DFT results

* Ni₂CoPdSi₈ (R3̄m), at 6 GPa: optB86b-vdW DOS near EF (about ±0.4 eV) 0.231 states/eV per atom
* AlGa₅N₆ (Pmm2): LAK computed energy band gap 2.86 eV
* CO₂ (P4₂/mnm), at 3 GPa: rVV10 lowest zone-center optical phonon frequency (negative if imaginary) 136.3 cm^-1
* NiPdFe (I4mm): PBEsol+DMFT computed energy band gap 0.00 eV
* MnTe₂ (Cmce), -1.6% biaxial strain in the (001) plane: LDA net magnetization 0.72 μB/atom
* cubic SnNb₃, -2% biaxial strain in the (110) plane: PET-OMat-S (machine-learned potential) mean atomic volume 18.6 Å3/atom; vs lab value: unstrained SnNb3 (Pm-3n): volume 18.33 Å³/atom (diffraction)
* LiI (P6₃/mmc): rev-vdW-DF2 G_Hill 12.91 GPa, isotropic Young's modulus in the Voigt–Reuss–Hill (VRH) scheme 32.49 GPa, ν (Hill average) 0.258, vL (polycrystal) 3.060 km s⁻¹, transverse elastic wave velocity in the polycrystal 1.748 km s⁻¹; vs lab value: LiI (Fm-3m): longitudinal speed of sound 2.846 km/s (isotropic speed); LiI (NaCl structure, Fm-3m): shear modulus 10.89 GPa (polycrystal, 298 K, Voigt-Reuss-Hill average of single-crystal constants, from single-crystal elastic constants), Young's modulus 27.45 GPa (polycrystal, 298 K, Voigt-Reuss-Hill average of single-crystal constants, from single-crystal elastic constants), transverse speed of sound 1.609 km/s (polycrystal, derived from elastic constants and density, VRH average); LiI (rock salt, Fm-3m): Poisson's ratio 0.261 (single crystal, 295 K, Hill average of single-crystal constants, ultrasonic pulse)
* NbTa₂Ti₃Ge₄ (Amm2), -1% biaxial strain in the (001) plane: r2SCAN mean atomic volume 16.0 Å3/atom